Calculated properties

Calculations on Fe substituting for Ru in RuPd2NiGe2 (space group P-4m2) (1 in 4) with PBE yield a near-Fermi-level density of states (DOS, window half-width ≈ 0.4 eV) of 0.671 states/eV per atom, a spin polarization ratio near the Fermi energy of -20.56 %, a total magnetization of the cell of 2.932 μ_B and a highest spin moment of any atom of 2.230 μ_B. Calculations on an ordered InP<sub>0.5</sub>As<sub>0.5</sub>(11-20) slab (space group P3m1) (6.3 Å film) with LDA yield a calculated smallest direct gap of 1.328 eV. In experiments on InAs (zincblende, F-43m), the electron affinity is 4.92 eV (298 K). Calculations on a wurtzite indium monoarsenide(10-10) slab (11.2 Å film) with PBEsol yield a conduction band minimum below the vacuum level of 4.31 eV. Calculations on a neutral vacant I site in TlI (thallium monoiodide) (space group I4/mmm) (under +1% of biaxial strain in the (001) plane, 32-atom cell, I-rich) with r2SCAN (remark: doubtful: it includes the strain energy of another functional's geometry) yield a defect formation energy of 3.24 eV. Experimentally, MoSSe (P3m1) has an optical gap of 1.68 eV (film, 1 layer, photoluminescence). Calculations on a sheet of 3R-MoSSe (space group R3m) (1 layer) with LDA yield a calculated E<sub>gap</sub> of 1.68 eV. Calculations on Li<sub>2</sub>TaNbO<sub>6</sub> (space group R-3) with SevenNet-l3i5 (machine-learned potential) yield a Hill-averaged shear modulus G<sub>H</sub> of 85.05 GPa, a VRH Young's modulus of 211.6 GPa, an elastic modulus C<sub>11</sub> of 244.7 GPa, an elastic modulus C<sub>12</sub> of 58.94 GPa, an elastic modulus C<sub>13</sub> of 97.71 GPa and an elastic modulus C<sub>33</sub> of 244.4 GPa. Calculations on Si3C2Ge (space group P3m1) with PBEsol (remark: without LO-TO splitting) yield a highest optical phonon frequency at Γ of 879 cm⁻¹. With PET-OMAD-S (machine-learned potential), we obtain for Pd substituting for Au in Ti6IrAu (space group Pm-3) (1 in 4) an energy of substitution of 0.14 eV. Calculations on Te substituting for I (site 1 of 3) in Ag4BrI3 (space group P3m1) (1 in 12) with PBEsol yield a cell length a of 4.486 Å, a c-axis length of 14.74 Å, a ⟨d⟩ from the doped site to its 4 NNs of 2.657 Å and an atomic volume change ΔΩ/Ω<sub>0</sub> of -0.820 %. With PBEsol, we obtain for Sr2PdAu3Ge4 (space group C222) a near-Fermi-level density of states (DOS, window half-width ≈ 0.4 eV) of 0.382 states/eV per atom and an enthalpy of mixing ΔH<sub>mix</sub> from the I4/mmm end members SrPd<sub>2</sub>Ge<sub>2</sub> and SrAu<sub>2</sub>Ge<sub>2</sub> of -0.595 meV atom⁻¹. Experimentally, AgCl (Fm-3m) has an ionisation energy of 7.55 eV (UPS). Calculations on a rock-salt silver monochloride(001) slab (space group Fm-3m) (11.2 Å film) with PBE yield a valence band maximum below the vacuum level of 5.64 eV. Calculations on Nb<sub>5</sub>SbO<sub>6</sub> (space group I4/mmm) with PBEsol yield a ρ<sub>calc</sub> of 7.266 g/cc, a mean nearest-neighbour distance of 2.080 Å, a cell length a of 6.174 Å, a c-axis length of 8.183 Å, an average distance d<sub>avg</sub> from Nb to the 4 nearest atoms of 2.095 Å and an average distance d<sub>avg</sub> from Sb to the 4 nearest atoms of 2.360 Å. With r²SCAN+D3(BJ), we obtain for NbZrS2Te2 (space group P2/m) a cell length a of 6.313 Å, a unit cell dimension b of 3.612 Å, a c-axis length of 6.518 Å, a ρ<sub>calc</sub> of 5.654 g/cc, a mean nearest-neighbour distance of 2.609 Å and a β (conventional cell) of 95.83 °. Calculations on an ordered Sc<sub>0.5</sub>Al<sub>0.5</sub>N(11-20) slab (space group P3m1) (8.3 Å film) with PBEsol yield a conduction band minimum below the vacuum level of 2.17 eV. Calculations on the (110) face of NbC (columbium carbide) (space group F-43m) (5.1 Å film) with PBE yield a mean nearest-neighbour distance of 2.034 Å, a film thickness measured between the outermost atomic centers of 3.543 Å and a minimum nearest-neighbour distance of 2.015 Å. Calculations on a neutral vacant Zr site in HfZrSe<sub>2</sub>Te<sub>2</sub> (space group Pm) (24-atom cell) with PBE+D3(BJ) yield a near-Fermi-level density of states (DOS, window half-width ≈ 0.4 eV) of 0.377 states/eV per atom. With PBEsol, we obtain for a neutral vacant Al site in CoNi<sub>3</sub>Al<sub>4</sub> (space group Im-3m) (32-atom cell, from the pure elements) (remark: doubtful) a defect formation energy of 2.71 eV. Calculations on the (001) surface of BaCeO3 (space group Pnma) (6.2 Å film) with PBEsol yield a surface formation energy of 0.86 J/m^2. Calculations on Cs<sub>2</sub>LiGaHF<sub>5</sub> (space group Cm) with PBEsol yield an average distance d<sub>avg</sub> from F to the 2 nearest atoms of 1.971 Å and an average distance d<sub>avg</sub> from H to the 2 nearest atoms of 1.973 Å. With PW91, we obtain for LiGaS<sub>2</sub> (lithium gallium disulfide) (space group P-3m1) a conduction-band effective mass of 0.39 mₑ. With LDA, we obtain for ScAlO<sub>3</sub> (scandium orthoaluminate) (space group R3c) (remark: doubtful) a conduction-band effective mass of 2.61 mₑ. With MACE-MPA-0 (machine-learned potential), we obtain for CoAgCu (space group I4mm) an elastic modulus C<sub>44</sub> of 72.44 GPa, a Poisson's ratio (Voigt–Reuss–Hill average) of 0.325, a polycrystalline longitudinal elastic wave velocity v<sub>l</sub> of 4.442 km/s, a polycrystalline transverse sound velocity of 2.264 km/s and a Debye temperature Θ<sub>D</sub> from the average sound velocity of 315.6 K. With MACE-MPA-0+D3(BJ) (machine-learned potential), we obtain for Cd on the Al site (site 3 of 4) in kyanite (Al<sub>2</sub>SiO<sub>5</sub>) (1 in 8) an energy of substitution of 7.13 eV. With PBEsol, we obtain for the (100) surface of α-CdSO4 (space group Pmn21) (13.2 Å film) a conduction band minimum below the vacuum level of 4.95 eV.